{"formula": "rock salt MnO", "sg": "Fm-3m", "experiment": "volume 11.02 Å³/atom (diffraction)", "xc": "HSEsol", "atomic volume [A^3/atom]": 10.5}
{"formula": "Na3MoO4Cl", "sg": "P4/nmm", "experiment": "volume 16.66 Å³/atom (296 K, diffraction)", "xc": "BEEF-vdW", "atomic volume [A^3/atom]": 17.4}
{"formula": "TeI4", "sg": "I4_1/amd", "xc": "HSE06+D3", "atomic volume [A^3/atom]": 39.7}
{"formula": "α-Sr3(PO4)2", "experiment": "volume 12.69 Å³/atom (diffraction)", "xc": "r2SCAN meta-GGA", "atomic volume [A^3/atom]": 12.8}
{"formula": "NaBaP3O9", "sg": "P2_12_12_1", "experiment": "volume 14.02 Å³/atom (diffraction)", "xc": "r²SCAN+D3", "atomic volume [A^3/atom]": 13.8}
{"formula": "hexagonal Pd2Ge", "xc": "r²SCAN+D4", "atomic volume [A^3/atom]": 14.9}
{"formula": "rock-salt KBr", "sg": "Fm-3m", "experiment": "volume 35.94 Å³/atom (diffraction)", "xc": "rev-vdW-DF2", "atomic volume [A^3/atom]": 35.4}
{"formula": "full-Heusler Ru2VSi", "xc": "LAK", "atomic volume [A^3/atom]": 13.2}